Calculations on Fe3Ir2PdNi6 [Pmm2] with HSE06 (remark: doubtful) yield a cell volume per atom of 12.3 Å^3/atom.

Calculations on CH₃Cl [Cmc2₁] (at 3 GPa) with r2SCAN+D3(BJ) yield a cell volume per atom of 9.6 Å^3/atom.

With MACE-MPA-0 (machine-learned potential), we obtain for BaCaSnBiO6 [F-43m] a cell volume per atom of 15.4 Å^3/atom.

Calculations on ordered Cd₀.₅Hg₀.₅Te₀.₇₅S₀.₂₅ [P1] ([001] axis strained uniaxially by -3%) with PBEsol (remark: doubtful: it relaxed to a cell whose proportions differ from the given one's by over 8%) yield a cell volume per atom of 31.7 Å^3/atom.

With r2SCAN, we obtain for Zn₇Zr₆ [R3̄m] a cell volume per atom of 17.7 Å^3/atom.

Calculations on AlTlHg₂Cl₄ [Cm] with PBEsol yield a cell volume per atom of 30.8 Å^3/atom.

Calculations on rhombohedral Cr₂Se₃ with SevenNet-l3i5 (machine-learned potential) yield a cell volume per atom of 20.6 Å^3/atom. Measurements on it find a volume of 19.49 Å³/atom (diffraction).

With PET-MAD-S 1.6 (machine-learned potential), we obtain for Mg3Y3RhCuZn [P-62c] a cell volume per atom of 21.4 Å^3/atom.